We ran evGW0@r2SCAN on Sn3SeS5 (space group P3m1) (-0.75% biaxial strain in the (0001) plane) and found that its calculated E_g is 1.81 eV.

We ran B1WC on Be3Zn3S5Se (space group P3m1) (-1% (0001) biaxial strain) and found that its calculated E_g is 2.91 eV.

When HgZn2SeTe2 (space group Imm2) is calculated with HSE06, the calculated E_g is 1.06 eV.

When 3R-silver indium oxide ([1-100] axis strained uniaxially by -2.4%) is calculated with GW (G0W0@r2SCAN), the calculated E_g is 1.66 eV. In experiments on unstrained AgInO2 (3-layer polytype, R-3m), the band gap is 2.05 eV (powder, diffuse reflectance).

When KTaO3 (space group Pm-3m) (-0.75% biaxial strain in the (110) plane) is calculated with DD-r2SCANH, the calculated E_g is 4.00 eV. As measured, unstrained KTaO3 (perovskite, Pm-3m) has a band gap of 3.5 eV.

When intermetallic BaPdZn2 (space group R3m) is calculated with r2SCAN+SOC, the calculated E_g is 0.00 eV.

We ran PBEsol on Ti6BAs2 (space group P-62m) (with the lattice vectors of Ti6BP2) and found that its calculated E_g is 0.00 eV.

When cadmium mercury zinc telluride (Cd2HgZnTe4) (space group Pm) is calculated with LDA (remark: doubtful: the result may owe much to the strain of another method's geometry), the calculated E_g is 0.00 eV.

We ran HISS on Hf2FePd9 (space group P-3m1) (remark: not the ground state) and found that its calculated E_g is 0.00 eV.

We ran PBEsol+DMFT on lithium nickel oxide (Li2NiO2) (space group R-3m) and found that its calculated E_g is 3.34 eV.

We ran r2SCAN on intermetallic Cu10InSn (space group C2/m) (biaxially strained by -2.4% in the (010) plane, cell otherwise fixed) and found that its calculated E_g is 0.00 eV.

When strontium zirconium nitride (SrZrN2) (space group P4/nmm) is calculated with HSE06, the calculated E_g is 2.32 eV.